First-principles data

| compound | symmetry | case | theory | remark | calculated band gap [eV] | measured |
|---|---|---|---|---|---|---|
| cesium fluorosilicate | #225 | - | HSE06@PBE | - | 9.47 | - |
| hafnia | #29 | - | GGA-PBEsol | - | 4.26 | HfO2 (amorphous): band gap 5.7 eV (electron energy loss spectroscopy) |
| InGaAlP3 | #44 | - | HSE06@PBE | - | 2.15 | - |
| Au2O3 | Fdd2 | (010) surface, 12.8 Å film | HSE06@PBE | doubtful: the step to a band edge, which was taken from another method's bands, may not hold here | 1.16 | - |
| W2MoCrN4(010) surface | #8 | d_slab = 4.2 Å | r²SCAN | - | 0.00 | - |
| tungsten | - | (110) film, approximately 11 Å thick, with Au on the outermost W sites | GGA-PBE | - | 0.00 | - |
| CdI2-type tin diselenide | - | sheet, 3L | r2SCAN+rVV10 | - | 0.92 | bulk SnSe2 (P-3m1): band gap 1.2 eV (300 K, optical absorption) |
| Ni3Sn-type Mg0.75Cd0.25(10-10) surface | - | d_slab = 10.9 Å | GGA-PBE | - | 0.00 | - |
| Li2O | Fm-3m | (110) surface, 14.7 Å film | HSE06@PBE | - | 4.86 | bulk Li2O (Fm-3m): band gap 8.0 eV (single crystal) |
| B2NP | #160 | - | HSE | - | 1.11 | - |
| marcasite-type RuAs2 | Pnnm | - | HSE | - | 1.03 | band gap 0.8 eV |
| zinc selenide | - | (110) film, thickness ≈ 12 Å | HSE | - | 2.69 | - |
| PbGeSSe | Pmn21 | (100) surface, 10.2 Å film | HSE | - | 0.87 | - |
| Ge2SbBiS5 | #156 | - | HSE06@PBE | - | 0.87 | - |
| wurtzite SiGe | P63mc | (10-10) surface, 10.3 Å film, hydrogen-capped | PBE0@PBE | - | 2.07 | Si0.5Ge0.5 (alloy, amorphous): optical gap 1.45 eV (film, hydrogenated a-Si,Ge:H, about 50 at.% Ge, glow discharge, Tauc plot) |
| CrGe2S3 | #71 | - | GGA-PBEsol | - | 0.00 | - |
| Sn2SiGeO8 | #1 | - | LDA | - | 2.47 | - |
| Ti5MoN6(100) surface | #12 | d_slab = 8.9 Å | GGA-PBEsol | - | 0.00 | - |
| TaNb3AsP3(010) surface | #8 | d_slab = 8.4 Å | GGA-PBEsol | - | 0.00 | - |
| orthorhombic Bi2Se3 | Pnma | - | HSE06@PBE | - | 1.51 | Bi2Se3 (tetradymite, R-3m): band gap 0.27 eV (298 K) |
| In4AlAs2Sb3 | #160 | - | HSEsol | - | 0.00 | - |
| HfSn2S5Se | Cm | sheet, 2 layers | HSE06@PBE | - | 1.37 | - |
| SrCaSbI | P4/mmm | (110) surface, 6.6 Å film | HSE06+D4 | - | 1.46 | - |
| ordered InP0.8As0.2 | #160 | - | r²SCAN | - | 0.71 | - |